First-principles data

crystal; symmetry; system; functional; remark; result; measured
CsCl-type ScRu; -; -; r²SCAN; -; "DOS near E_F (about ±0.4 eV) 0.859 states/eV per atom; max. Γ phonon freq. (computed cell) 259.4 cm⁻¹"; -
Hf2GaC; P63/mmc; -; r²SCAN+SOC; -; volume 16.1 Å3/atom; -
ZrMoC; P31m; -; r²SCAN; -; DOS near E_F (about ±0.2 eV) 0.572 states/eV per atom; -
Cd3Zn3S2Te4; Cm; +1.5% biaxial strain in the (001) plane; Stillinger-Weber (force field); -; "strain energy 4.217 meV per atom; average in-plane stress (tensile positive) 1.601 GPa"; -
MgAgInSi; Cm; -; GGA-PBEsol; without LO-TO splitting; highest-frequency Γ mode without LO–TO splitting 258 cm⁻¹; -
Ta₂Nb₇; C2/m; (100) in-plane biaxial strain of +1%; GGA-PBEsol; -; "DOS near E_F (about ±0.2 eV) 1.447 states/eV per atom; strain energy 1.485 meV per atom; average in-plane stress (tensile positive) 1.264 GPa"; -
NaInS₂; I-42d; -; HSEsol+SOC; -; volume 25.9 Å3/atom; NaInS2 (R-3m): volume 20.76 Å³/atom (diffraction)
Pt₃Ni₂Au; P4/mmm; under 7.5 GPa; EAM (force field); without LO-TO splitting; highest-frequency Γ mode without LO–TO splitting 247 cm⁻¹; -
CuGaW₂O₆; R3; -; AM05; -; DOS near E_F (about ±0.2 eV) 0.513 states/eV per atom; -
B2 nickel monoaluminide; Pm-3m; +1.5% shear deformation between [110] and [001]; r²SCAN; -; "mean NN distance 2.462 Å; minimum first-shell coordination distance d_min of Ni 2.462 Å; longest Ni bond length in the first coordination shell 2.497 Å"; -
CuSnAsTe; R3m; -; HSE06; -; volume 27.3 Å3/atom; -
Cs₂Y₂S₃Te; P3m1; (0001) in-plane biaxial strain of -1.5%; SCAN; -; "strain energy 4.255 meV per atom; average in-plane stress (tensile positive) -1.349 GPa"; -